Computed values

According to vdW-DF-cx, BiTl4Sb3 (I4/mmm) (using the In4BiSb3 cell parameters) has an electronic DOS in a window of about ±0.2 eV centered on the Fermi energy of 0.500 states/eV per atom.
According to HSE, Zn2Sn4S3Se3 (P3m1) (using the Hg4Zn2S3Se3 cell parameters) has a calculated energy gap of 0.0 eV.
According to GGA-PBEsol, BeCd3SeTe3 (R3m) has a bulk modulus B of 46 GPa.
At the SevenNet-0 (machine-learned potential) level, GaIn3P3As (Amm2) (+2% equibiaxial strain in (001)) shows an average volume per atom of 26 Å³/atom.
At the r2SCAN+rVV10 level, Au2In (Fd-3m) (remark: doubtful) shows an electronic DOS in a window of about ±0.2 eV centered on the Fermi energy of 0.416 states/eV per atom.
According to GGA-PBEsol, anatase (TiO2) has a cell length a of 3.773 Å, a cell length c of 9.564 Å, a ρ_calc of 3.896 g/cm^3, a mean NN distance of 1.930 Å, a minimum first-shell coordination distance d_min of O of 1.930 Å and a longest O bond length in the first coordination shell of 1.985 Å. In the lab, it shows a = 3.793, c = 9.512 Å (anatase) and a density of 3.79 g/cm³ (anatase, single crystal).
At the MACE-MPA-0 (machine-learned potential) level, PbTl2I4 (C2/m) shows a Voigt–Reuss–Hill shear modulus of 4.77 GPa, a Young's modulus (Voigt–Reuss–Hill average) of 12.21 GPa, a ν_VRH of 0.280, a longitudinal wave speed cL in a polycrystal of 1.638 km/s, a polycrystalline shear wave velocity of 0.905 km/s and an elastic Debye temperature θD of 83.94 K.
According to GGA-PBEsol, PbCd3Se4 (Pmmm) (using the Ca3PbSe4 cell parameters) has an electronic DOS in a window of about ±0.2 eV centered on the Fermi energy of 0.137 states/eV per atom.
According to r²SCAN, In4AuCuSc6 (I4/mmm) has an enthalpy of formation of -0.6 eV atom⁻¹.
At the PET-OMAD-S (machine-learned potential) level, Pb2Si3 (R-3m) shows a c44 of 19.08 GPa, a ν_VRH of 0.297, a longitudinal wave speed cL in a polycrystal of 3.710 km/s, a polycrystalline shear wave velocity of 1.993 km/s and an elastic Debye temperature θD of 219.8 K.
According to DD-r2SCANH, Pt3PdHf4Ge4 (P-43m) has a calculated energy gap of 1.2 eV.
According to r²SCAN, C49 TiSi2 (Cmcm) has a ρ_calc of 4.066 g/cm^3, a mean NN distance of 2.489 Å, a cell length a of 3.529 Å, a unit cell dimension b of 13.51 Å, a cell length c of 3.564 Å and an avg. NN distance at the Ti site (10 neighbors) of 2.658 Å. In experiments on TiSi2 (Cmcm), the density is 3.9 g/cm³ (C49). In experiments on TiSi2 (Cmcm), a = 3.55, b = 13.49, c = 3.55 Å (film, X-ray diffraction, on the paper's own axes).
According to r2SCAN+D3(BJ), beta-Y2Si2O7 (C2/m) (+1.5% biaxial strain in the (100) plane) (remark: without LO-TO splitting) has a highest-frequency Γ mode without LO–TO splitting of 1092 cm^-1.
According to GGA-PBEsol, CdNa2SSe (Cm) has a maximum zone-centre phonon frequency ω_max of the modelled cell of 288.6 cm^-1.
At the HSE level, HfS2 (Pca21) shows a calculated energy gap of 2.0 eV. As measured, HfS2 (CdI2-type layered hexagonal, P-3m1) has a band gap of 2.01 eV (single crystal, 300 K, optical absorption).
At the MACE-MPA-0 (machine-learned potential) level, TaInO4 (C2/m) shows an average volume per atom of 15 Å³/atom. In experiments on TaInO4 (P2/c), the volume is 11.98 Å³/atom (diffraction).
At the r²SCAN level, stannite Cu2ZnGeSe4 (I-42m) (-2% biaxial strain in the (001) plane) shows a cell length a of 5.467 Å, a cell length c of 11.46 Å, a ρ_calc of 5.634 g/cm^3, a mean NN distance of 2.395 Å, a minimum first-shell coordination distance d_min of Zn of 2.455 Å and a longest Zn bond length in the first coordination shell of 2.455 Å. Measurements on unstrained Cu2ZnGeSe4 (stannite, I-42m) find a = 5.62, c = 11.06 Å and a density of 5.52 g/cm³ (X-ray).
According to OFR2, InTi2N (P63/mmc) has an electronic DOS in a window of about ±0.2 eV centered on the Fermi energy of 0.531 states/eV per atom.
According to HSE, AlGaTe3 (R3c) has a calculated energy gap of 0.0 eV.
According to GGA-PBEsol, TiNb2Mn3 (P4/mmm) (-0.5% uniaxial strain along [100]) (remark: without LO-TO splitting) has a highest-frequency Γ mode without LO–TO splitting of 329 cm^-1.
According to r²SCAN, AlTiRu (I4mm) has an enthalpy of formation of -0.7 eV atom⁻¹.
According to GGA-PBEsol, La2GaCoO6 (R-3) has an enthalpy of formation of -2.5 eV atom⁻¹.
According to GGA-PBEsol, FeSb2 (Pnnm) has an electronic DOS in a window of about ±0.2 eV centered on the Fermi energy of 0.502 states/eV per atom, a Voigt–Reuss–Hill shear modulus of 83.00 GPa, a Young's modulus (Voigt–Reuss–Hill average) of 202.4 GPa, a ν_VRH of 0.219, a longitudinal wave speed cL in a polycrystal of 5.183 km/s and a polycrystalline shear wave velocity of 3.109 km/s.
At the HSE level, BaTeF6 (C2/m) (on the lattice of SrTeF6) (remark: doubtful: a control may not isolate what it is meant to, or may not be quite as described) shows a calculated energy gap of 5.5 eV.